Computed values

GeSi2 (space group I41/amd), P = 0.5 GPa; DFT-r2SCAN; average volume per atom 21 Å³/atom
CuYCl4 (space group I-4); vdW-DF3-opt2; average volume per atom 26 Å³/atom
HgAg2SiS2Se2 (space group C2); DFT-HSE06; average volume per atom 24 Å³/atom
In2Cu2Pd2TiZr (space group P-4m2); vdW-DF3-opt2; average volume per atom 16 Å³/atom
Cd4SnSe3Te2 (space group R3m); DFT-PBEsol; average volume per atom 25 Å³/atom
NiYSb (space group F-43m), (001) biaxial strain, ε = -1.2%; DFT (LDA); average volume per atom 20 Å³/atom [observed: unstrained NiYSb (F-43m): volume 20.96 Å³/atom (diffraction)]
TaV3Nb2Ru2 (space group Fmmm); DFT-HSE06; average volume per atom 15 Å³/atom
CdMg2O3 (space group Immm); DFT (LDA); average volume per atom 10 Å³/atom
Hg2Zn2SSeTe2 (space group Fmm2); PBE0; average volume per atom 28 Å³/atom
ScCsSeTe (space group R3m); DFT-PBEsol; average volume per atom 31 Å³/atom
AlHg2CuS4 (space group I-4); r²SCAN+D3(BJ)-ATM; average volume per atom 22 Å³/atom
InTlS (space group Cmcm), (001) biaxial strain, ε = -0.8%; DFT-r2SCAN; average volume per atom 28 Å³/atom
Hg3MgSSe2Te (space group Cm), (100) biaxial strain, ε = -2.4%; SevenNet-l3i5+D3(BJ) (machine-learned potential); average volume per atom 28 Å³/atom
Sn2Cu2Co (space group P-6m2); DFT-PBEsol; average volume per atom 16 Å³/atom
MgTiRhGa (space group F-43m); DFT (LDA); average volume per atom 14 Å³/atom
Hf4AsGaN2 (space group P-6m2); PET-MAD-S 1.6 (machine-learned potential); average volume per atom 15 Å³/atom
Pt4MoW (space group P4/mmm); MACE-MPA-0 (machine-learned potential); average volume per atom 16 Å³/atom
Hg4SSe2Te (space group Cmmm); DFT-HSE06; average volume per atom 24 Å³/atom
Cr2TaC2N (space group Amm2); DFT-HSE06; average volume per atom 9 Å³/atom
ZnNiAgLa (space group R3m); DFT-HSE06; average volume per atom 21 Å³/atom
VWTa2C4 (space group Cmmm); MACE-MPA-0 (machine-learned potential); average volume per atom 10 Å³/atom
Al3CoIr2Ti3 (space group P-62m); HISS; average volume per atom 14 Å³/atom
SnCa2Se2S (space group Imm2); PET-OMAD-S (machine-learned potential); average volume per atom 25 Å³/atom
CdGeN2 (space group I-42d); ωB97X; average volume per atom 13 Å³/atom